Computed values

r2SCAN+rVV10 predicts that Sn$_2$BaS$_5$ [Pccn, No. 56] has a volume of 25.3 Å³ per atom. In experiments on it, the volume is 25.21 Å³/atom (293 K, diffraction).

optB86b-vdW gives spinel Ti$_2$LiO$_4$ a volume of 10.5 Å³ per atom. In the lab, Ti2LiO4 (Fd-3m) shows a volume of 10.55 Å³/atom (diffraction).

BLYP predicts that SiP2O7 [Pa-3] has a volume of 11.8 Å³ per atom. Experimentally, SiP2O7 (P21/c) has a volume of 11.01 Å³/atom (diffraction).

BLYP predicts that YCd$_4$O$_{10}$B$_3$ [Cm, No. 8] has a volume of 12.8 Å³ per atom. Measurements on it find a volume of 11.94 Å³/atom (293 K, diffraction).